Simulation summary

According to r2SCAN meta-GGA, LaAlSi (I41md) has a volume of 23.0 Å³ per atom.

At the r2SCAN meta-GGA level, PbCdMg (P4mm, No. 99) shows a volume of 24.5 Å³ per atom.

When Na2GeTeO6 (P-31c) is measured, the volume is 11.96 Å³/atom (diffraction). At the HSE06 hybrid DFT level, Na2GeTeO6 (R3, No. 146) shows a volume of 12.1 Å³ per atom.

Experimentally, CuBr (F-43m) has a volume of 23.03 Å³/atom (diffraction). At the r2SCAN meta-GGA level, NaCl-type copper(I) bromide shows a volume of 19.2 Å³ per atom.

At the DFT (PBE) level, La2Ge (I4/mcm, No. 140) shows a volume of 30.8 Å³ per atom.

At the r2SCAN meta-GGA level, BiMgTe2I (C2/m) shows a volume of 34.1 Å³ per atom.

According to r2SCAN meta-GGA, MoPrC2 (Pnma, No. 62) has a volume of 14.6 Å³ per atom.

According to r2SCAN meta-GGA, Ti2BiLiO6 (R3, No. 146) has a volume of 11.4 Å³ per atom.